tetragonal BeZnSe₂ (space group #115) was studied in PET-OMAD-S (machine-learned potential), where its volume equals 19.5 Å³ per atom. Within DFT (PBE), Ge (biaxially strained by -1.5% in the (001) plane) is found to have a volume of 23.5 Å³ per atom. Experimentally, unstrained Ge (Fd-3m) has a volume of 22.63 Å³/atom (298 K, diffraction).